Computed values

GGA-PBEsol gives orthorhombic TaW₅ (space group Cmmm, #65) a wavenumber of the lowest-lying optical phonon at the Brillouin zone centre (negative if imaginary) of 150.0 cm⁻¹.
GGA-PBEsol gives trigonal RbCdInF₆ (space group P312, #149) a wavenumber of the lowest-lying optical phonon at the Brillouin zone centre (negative if imaginary) of 66.32 cm⁻¹, a direction-averaged optical dielectric constant of 2.103, a long-wavelength index of refraction (isotropic average) of 1.450 and a signed birefringence (n_ε − n_ω) of -0.071.
GGA-PBEsol gives tetragonal CoSi₂ (space group I4/mcm, #140) a wavenumber of the lowest-lying optical phonon at the Brillouin zone centre (negative if imaginary) of 175.3 cm⁻¹.
PBEsol+D3 gives tetragonal NaLi₃Se₂ (space group P-4m2, #115) a wavenumber of the lowest-lying optical phonon at the Brillouin zone centre (negative if imaginary) of 100.8 cm⁻¹.
PET-OMat-S (machine-learned potential) predicts that LaMoN2 (space group P4/mmm) has a wavenumber of the lowest-lying optical phonon at the Brillouin zone centre (negative if imaginary) of 153.2 cm⁻¹.
PET-MAD-S 1.6 (machine-learned potential) gives rhombohedral Zn₂Mg₂SeTe₃ (space group R3m, #160) (uniaxial strain ∥ [11-20]: +1%) a wavenumber of the lowest-lying optical phonon at the Brillouin zone centre (negative if imaginary) of 30.87 cm⁻¹.
MACE-MPA-0 (machine-learned potential) gives Zr2Ni2Sn (space group Cmmm) a wavenumber of the lowest-lying optical phonon at the Brillouin zone centre (negative if imaginary) of 65.44 cm⁻¹.
GGA-PBEsol predicts that Cd3Zn3SeTe5 (space group P3m1) (+3% uniaxial strain along [0001], other dimensions held) has a wavenumber of the lowest-lying optical phonon at the Brillouin zone centre (negative if imaginary) of 21.37 cm⁻¹.
GGA-PBEsol gives tetragonal Fe₂Ni₃ (space group I4/mmm, #139) a wavenumber of the lowest-lying optical phonon at the Brillouin zone centre (negative if imaginary) of 132.2 cm⁻¹.
PET-OMat-S (machine-learned potential) predicts that orthorhombic Al₄PAs₃ (space group Amm2, #38) has a wavenumber of the lowest-lying optical phonon at the Brillouin zone centre (negative if imaginary) of 71.22 cm⁻¹, an average lattice thermal conductivity at 300 K of 47.96 W/(m K) and a mean κ_lat of the monoisotopic crystal at T = 300 K of 47.96 W/(m K).
r2SCAN meta-GGA gives monoclinic Li₂MgThTe₄ (space group P2/m, #10) a wavenumber of the lowest-lying optical phonon at the Brillouin zone centre (negative if imaginary) of 48.05 cm⁻¹, a direction-averaged optical dielectric constant of 7.393 and a long-wavelength index of refraction (isotropic average) of 2.719.
PET-MAD-S 1.6 (machine-learned potential) predicts that Cd6SSe4Te (space group P3m1) has a wavenumber of the lowest-lying optical phonon at the Brillouin zone centre (negative if imaginary) of 21.59 cm⁻¹, an average lattice thermal conductivity at 300 K of 3.674 W/(m K), an in-plane (⊥ c) lattice thermal conductivity at 300 K of 3.648 W/(m K), a lattice thermal conductivity in the c direction at 300 K of 3.726 W/(m K) and a mean κ_lat of the monoisotopic crystal at T = 300 K of 3.732 W/(m K).
HSE06 hybrid DFT gives tetragonal BaRuNiGe₂ (space group I-4m2, #119) a wavenumber of the lowest-lying optical phonon at the Brillouin zone centre (negative if imaginary) of 94.02 cm⁻¹.
DFT-LDA predicts that PdSi2 (space group Fm-3m) has a wavenumber of the lowest-lying optical phonon at the Brillouin zone centre (negative if imaginary) of 251.8 cm⁻¹.
GGA-PBEsol gives pyrite-type MgO₂ ((001) plane strained biaxially by -1.5%) a wavenumber of the lowest-lying optical phonon at the Brillouin zone centre (negative if imaginary) of 213.6 cm⁻¹, a direction-averaged optical dielectric constant of 3.022 and a long-wavelength index of refraction (isotropic average) of 1.738.
DFT-LDA gives Bi4Se2S (space group R-3m) (at 1.5 GPa) a wavenumber of the lowest-lying optical phonon at the Brillouin zone centre (negative if imaginary) of 36.95 cm⁻¹.
HSE06 hybrid DFT predicts that monoclinic MoNi (space group P2₁/m, #11) has a wavenumber of the lowest-lying optical phonon at the Brillouin zone centre (negative if imaginary) of 115.0 cm⁻¹.
SevenNet-0 (machine-learned potential) gives orthorhombic CsLaLuF₇ (space group Amm2, #38) a wavenumber of the lowest-lying optical phonon at the Brillouin zone centre (negative if imaginary) of 44.95 cm⁻¹.
GGA-PBEsol gives MgGa2Te4 (space group P-42m) a wavenumber of the lowest-lying optical phonon at the Brillouin zone centre (negative if imaginary) of 50.47 cm⁻¹, an average lattice thermal conductivity at 300 K of 4.032 W/(m K), an in-plane (⊥ c) lattice thermal conductivity at 300 K of 4.963 W/(m K), a lattice thermal conductivity in the c direction at 300 K of 2.172 W/(m K) and a mean κ_lat of the monoisotopic crystal at T = 300 K of 4.121 W/(m K).
PET-MAD-S 1.6 (machine-learned potential) predicts that tetragonal GaAl₂N₃ (space group I4/mmm, #139) (external pressure of 20 GPa) has a wavenumber of the lowest-lying optical phonon at the Brillouin zone centre (negative if imaginary) of 221.3 cm⁻¹, an average lattice thermal conductivity at 300 K of 43.87 W/(m K), an in-plane (⊥ c) lattice thermal conductivity at 300 K of 47.66 W/(m K), a lattice thermal conductivity in the c direction at 300 K of 36.29 W/(m K) and a mean κ_lat of the monoisotopic crystal at T = 300 K of 44.42 W/(m K).
PET-OMat-S+D3(BJ) (machine-learned potential) predicts that tetragonal OF₂ (space group I4₁/amd, #141) has a wavenumber of the lowest-lying optical phonon at the Brillouin zone centre (negative if imaginary) of -32.26 cm⁻¹.
As measured, unstrained Bi2O3 (cubic) has a refractive index of 2.42 (at 589 nm). GGA-PBEsol gives HP-Bi₂O₃ ((10-10) plane strained biaxially by +1.6%) a wavenumber of the lowest-lying optical phonon at the Brillouin zone centre (negative if imaginary) of 39.68 cm⁻¹, a direction-averaged optical dielectric constant of 7.507 and a long-wavelength index of refraction (isotropic average) of 2.740.
r2SCAN meta-GGA gives AlSb (+1.5% [110]/[001] shear strain) a wavenumber of the lowest-lying optical phonon at the Brillouin zone centre (negative if imaginary) of 312.3 cm⁻¹.
HISS gives cubic CrGe₄ (space group Im-3m, #229) a wavenumber of the lowest-lying optical phonon at the Brillouin zone centre (negative if imaginary) of -83.94 cm⁻¹.
PET-OMat-S (machine-learned potential) predicts that Pb2Ge3SeTe4 (space group Imm2) has a wavenumber of the lowest-lying optical phonon at the Brillouin zone centre (negative if imaginary) of -81.42 cm⁻¹.
As measured, unstrained IrSb3 (Im-3) has a thermal conductivity of 16 W/(m K) (300 K). As measured, unstrained IrSb3 (skutterudite, Im-3) has a thermal conductivity of 17.7 W/(m K) (polycrystal, 298 K, hot-pressed) and a thermal conductivity of 9 W/(m K) (300 K). GGA-PBEsol gives skutterudite IrSb₃ ((111) plane strained biaxially by -0.8%) a wavenumber of the lowest-lying optical phonon at the Brillouin zone centre (negative if imaginary) of 80.11 cm⁻¹, an average lattice thermal conductivity at 300 K of 17.70 W/(m K), an in-plane (⊥ c) lattice thermal conductivity at 300 K of 17.75 W/(m K), a lattice thermal conductivity in the c direction at 300 K of 17.61 W/(m K) and a mean κ_lat of the monoisotopic crystal at T = 300 K of 17.87 W/(m K).
GGA-PBEsol predicts that La4Sc (space group R-3m) (at 2 GPa) has a wavenumber of the lowest-lying optical phonon at the Brillouin zone centre (negative if imaginary) of 27.32 cm⁻¹.
HISS gives TiAs (space group P4/nmm) a wavenumber of the lowest-lying optical phonon at the Brillouin zone centre (negative if imaginary) of 81.79 cm⁻¹.
GGA-PBEsol gives rhombohedral RbHg₄P₂Bi (space group R-3m, #166) a wavenumber of the lowest-lying optical phonon at the Brillouin zone centre (negative if imaginary) of 17.68 cm⁻¹.
GGA-PBEsol gives monoclinic Sr₂SnO₄ (space group P2₁/m, #11) a wavenumber of the lowest-lying optical phonon at the Brillouin zone centre (negative if imaginary) of -69.97 cm⁻¹, a direction-averaged optical dielectric constant of 3.490 and a long-wavelength index of refraction (isotropic average) of 1.868.
BLYP predicts that tetragonal TiCoPtGa (space group I-4m2, #119) has a wavenumber of the lowest-lying optical phonon at the Brillouin zone centre (negative if imaginary) of 76.20 cm⁻¹.
HISS gives monoclinic CsRb₂NbSe₃Te (space group Cm, #8) (uniaxial strain ∥ [010]: +2%) a wavenumber of the lowest-lying optical phonon at the Brillouin zone centre (negative if imaginary) of 25.89 cm⁻¹.